Hf2InC MAX phase (P63/mmc), P substituting for C, 1 in 8
functional: r2SCAN
ΔE_sub: 0.77 eV

chalcopyrite AgGaS2 (I-42d), (110) surface, 10.0 Å film
functional: r2SCAN
electron affinity (EA): 4.09 eV

lithium silver antimonide (Li2AgSb) (Cmcm), (100) face, film 4.0 angstroms in thickness
functional: PBE
mean nearest-neighbor separation: 2.661 Å
slab thickness between the outermost nuclei: 2.603 Å
smallest interatomic separation: 2.603 Å

barium rhenium oxide (BaReO3) (Pm-3m), Bi-for-Re substitution, 25% Bi-doped
functional: WC
remark: doubtful
near-Fermi-level density of states (DOS, window half-width ≈ 0.4 eV): 0.464 states/eV per atom

Hf2N2S (Immm), neutral missing S atom, supercell size: 25 atoms
functional: PBE0@PBE
remark: doubtful
computed widest band gap in the vicinity of the Fermi level: 1.798 eV

GeSi5 (I-4m2), neutral Si vacancy (site 1 of 3), 30-atom cell, Ge-rich
functional: PET-OMat-S (machine-learned potential)
formation enthalpy: 3.21 eV

GeSiO4(010) surface (Cmmm), film 12.4 angstroms in thickness
functional: vdW-DF-cx
electron affinity (EA): 5.98 eV

In2GaP2As (P3m1), neutral In vacancy (next to 3 As and 1 P), 24-atom cell, from the pure elements
functional: r2SCAN
remark: doubtful
formation enthalpy: 3.47 eV

YInHf2O7 (C2)
functional: PBEsol
E_form: -3.09 eV atom⁻¹

In2TeSe (R3m)
functional: r2SCAN+D3(BJ)
directionally averaged hole effective mass (harmonic mean): 0.193 m₀

Pt-Ni-Cu compound PtNiCu2 (Pmm2)
functional: MACE-MPA-0 (machine-learned potential)
mean atomic volume: 12.7 A^3/atom

B2CTe (R3m), two-dimensional structure, 4 layers thick
functional: rev-vdW-DF2
cleavage energy: 0.64 J/m²

Co-Pt-Au-Cu compound CoPtAuCu (Pmm2), (110) face, film 6.7 angstroms in thickness
functional: PBE
mean nearest-neighbor separation: 2.603 Å
slab thickness between the outermost nuclei: 4.620 Å
smallest interatomic separation: 2.536 Å

NaCl-type lithium iodide
functional: PBEsol
computed band-gap energy: 4.31 eV
experiment: band gap 6.4 eV

manganese selenide (R-3m), Fe-for-Mn substitution, 1 of 14 replaced
functional: r2SCAN
total spin moment per cell: 1 μ_B
largest single-site spin moment (m_max): 4.345 μ_B

SnGe2Si (Cm)
functional: SevenNet-l3i5 (machine-learned potential)
mean atomic volume: 25.4 A^3/atom

MnP2SnS6 (C2)
functional: rev-vdW-DF2
magnetization M: 0.50 Bohr magnetons per atom

beta-gallium selenide (P6_3/mmc), two-dimensional structure, 2 layers thick
functional: PBE+D3
valence band maximum below the vacuum level: 5.48 eV
experiment: GaSe (phase not stated): ionisation energy 5.4 eV

Cd8S5Se3 (P3m1), Cl-for-S substitution (site 3 of 5), 1 of 15 replaced
functional: r2SCAN
lattice constant a: 4.243 Å
length of lattice vector c: 27.68 Å
mean distance between the dopant and its 4 nearest neighbours: 2.798 Å
ΔV/V (per-atom volumes): 1.264 %

Ga2AlP2As (Imm2), (010) surface, 5.9 Å film
functional: PBE
valence band maximum below the vacuum level: 5.40 eV

Ni6GeSi5 (Pm)
functional: PBE
computed band-gap energy: 0.00 eV

Cu-Al compound CuAl3 (Pm-3m), (111) face, film 4.5 angstroms in thickness
functional: PBE
work function: 4.24 eV

CuI (P3m1), sheet, 4 layers
functional: r2SCAN+rVV10
remark: doubtful
valence band maximum below the vacuum level: 4.96 eV
experiment: CuI (F-43m): ionisation energy 6 eV (photoemission threshold)

zirconium diarsenide (Pnma)
functional: PBE
near-Fermi-level density of states (DOS, window half-width ≈ 0.4 eV): 0.189 states/eV per atom

TaWS2Se2 (P3m1), neutral antisite S on the Se sublattice (next to 3 W), supercell size: 24 atoms
functional: PBE+D3(BJ)
near-Fermi-level density of states (DOS, window half-width ≈ 0.4 eV): 0.348 states/eV per atom

tantalum vanadium nitride (Ta5VN6) (P-6)
functional: r2SCAN
mean atomic volume: 11.1 A^3/atom

zinc-blende boron phosphide
functional: r2SCAN
computed smallest direct gap: 3.615 eV
experiment: BP (F-43m): smallest direct gap 4.25 eV (film, photo- and electroreflectance)

tetrataenite (NiFe), (110) face, film 5.2 angstroms in thickness
functional: PET-OMat-S (machine-learned potential)
specific surface energy: 2.49 J/m²

Li2TaNbO6 (R3), neutral Li vacancy (site 1 of 2), 40-atom cell
functional: PBEsol
mean outward relaxation of the nearest neighbours around the defect: 0.109 Å
largest displacement of a host atom: 0.144 Å

scandium gallium nitride (ScGaN2) (R-3m)
functional: LDA
computed band-gap energy: 1.35 eV

lithium chloride, film, in (110) orientation,, roughly 7 Å in thickness, outermost Li sites occupied by Ag
functional: r2SCAN
valence band maximum below the vacuum level: 6.18 eV

NbMoS2Se2 (Pm)
functional: rVV10
near-Fermi-level density of states (DOS, window half-width ≈ 0.4 eV): 0.568 states/eV per atom